Computed values

At the PBEsol on HSE06 bands with spin–orbit coupling level, rutile SnO2 [P42/mnm] (-1% biaxial strain in the (100) plane) shows a 300 K electron mobility averaged over x, y and z of 355.0 cm² V⁻¹ s⁻¹, a 300 K electron mobility averaged within the strain plane of 375.9 cm² V⁻¹ s⁻¹ and an electron mobility perpendicular to the strained plane at 300 K of 313.4 cm² V⁻¹ s⁻¹. In experiments on SnO2 (P42/mnm), the electron mobility is 260 cm²/(V s) (single crystal, undoped). According to vdW-DF-cx, SrPdCu$_4$ [P$\bar{6}$m2, #187] has a formation enthalpy of -0.19 eV per atom. At the OFR2 level, CoCuAl$_2$ [P4/mmm, #123] shows an atomic volume of 11.9 Å3/atom. According to DFT-PBEsol, CoB [Cmcm] has a density of states within about 0.2 eV of the Fermi energy of 0.350 states/eV per atom, an average electron speed at the Fermi level of 3.216 10⁵ m/s, an isotropically averaged Drude plasma energy of 3.681 eV and a (ρλ)_avg over directions of 12.98 10⁻¹⁶ Ω m². At the DFT-HSE06 level, IrAlF$_6$ [R$\bar{3}$, #148] (remark: doubtful) shows an orientationally averaged effective hole mass (harmonic average) of 6.468 m_0. At the DFT-PBEsol level, BeZn$_3$SeTe$_2$S [Pmm2, #25] shows a CBM effective mass of 0.16 m_0. According to DFT-r2SCAN, ScAl$_3$N$_4$ [P3m1, #156] (+0.5% equibiaxial strain in (0001)) has an energy relative to the unstrained structure of 0.591 meV/atom and a mean in-plane stress (negative in compression) of 1.801 GPa. According to PET-OMat-S (machine-learned potential), Li$_3$VO$_4$ [I$\bar{4}$2m, #121] has an atomic volume of 11.0 Å3/atom. When Li3VO4 (Pmn21) is measured, the volume is 10.65 Å³/atom (diffraction).